Simulation summary

* SnGeSe2, nanosheet: r2SCAN (remark: doubtful) electron affinity 3.13 eV
* 1T-SnSe2 (P-3m1), sheet, 3 layers: LDA electron affinity 5.48 eV [experiment: SnSe2 (P-3m1): electron affinity = 5.18 eV (n-type)]
* orthorhombic titanium orthosilicate (010) surface (Cmmm, no. 65), 6.2 Å slab: PBE+U electron affinity 5.68 eV
* InGaN2 (Pmc21), (010) surface, 5.9 Å film: LDA electron affinity 4.67 eV
* monoclinic BiSb5Se2Te7 (Cm, no. 8), nanosheet, layer number N = 1: r2SCAN+D3(BJ) (remark: doubtful) electron affinity 4.43 eV
* gadolinium oxide, (0001) surface slab, slab thickness of about 12 Å: r2SCAN+D3(BJ)-ATM electron affinity 1.93 eV
* monoclinic YSc2AlN4 (010) surface (Cm, no. 8), 7.9 Å slab: revPBE electron affinity 2.31 eV
* cubic carbon (110) surface (Fd-3m, no. 227), 10.1-Å-thick slab passivated with hydrogen: PBE electron affinity 1.01 eV
* Sr2CN2Cl2 (C2/m), (010) surface, 8.5 Å film: r2SCAN+D4 electron affinity 1.21 eV
* HT-clinoenstatite magnesium metasilicate (001) surface, 4.9 Å slab: HSE06@PBE electron affinity 1.98 eV
* monoclinic Sb4Se3Te3 (010) surface (C2/m, no. 12), 8.3 Å slab: PBE electron affinity 4.15 eV
* B1 lead sulfide (110) surface, 8.5 Å slab: HSE06 electron affinity 3.04 eV [experiment: PbS (Fm-3m): electron affinity = 4.6 eV (300 K)]
* gallium phosphide (110) surface, 9.7 Å slab: PBEsol+D3(BJ) electron affinity 4.32 eV [experiment: electron affinity = 3.74 eV ((110) face, photoemission ionisation energy less the band gap)]
* TaNbO5 (Pmn21), (100) surface, 5.8 Å film: PBEsol electron affinity 3.90 eV
* AlP, (110) film, about 8 Å thick, with As for the outermost P: PBE electron affinity 4.24 eV
* SnPbS2, (110) surface slab, ~12 Å slab cut parallel to {100} of the cubic parent structure, with Mg occupying the outermost Pb sites: rev-vdW-DF2 electron affinity 3.39 eV
* trigonal CdHgBeTe3 (11-20) surface (P3m1, no. 156), 8.9 Å slab: HSE06@PBE electron affinity 3.74 eV
* Mg2CdZnO4 (P3m1), (11-20) surface, 4.9 Å film: r2SCAN+D4 electron affinity 3.43 eV
* monoclinic zinc tungstate (001) surface, 4.9 Å slab: PBE electron affinity 3.87 eV
* hexagonal K2Pb3C3O9F2 (P63/mmc, no. 194), nanosheet, 2 layers thick: PBE+D3(BJ) electron affinity 1.99 eV
* orthorhombic cesium strontium bromide (100) surface (Pnma, no. 62), 12.6 Å slab: PBEsol electron affinity 2.55 eV
* tetragonal lithium scandate (001) surface (P41212, no. 92), 6.6 Å slab: HSE06 electron affinity 1.37 eV
* monoclinic MgCd3S2Se2 (010) surface (Cm, no. 8), 8.4 Å slab: PBEsol+D3 electron affinity 4.23 eV
* tetragonal Pb4SnSe5 (100) surface (I4/mmm, no. 139), 8.6 Å slab: PBEsol electron affinity 3.75 eV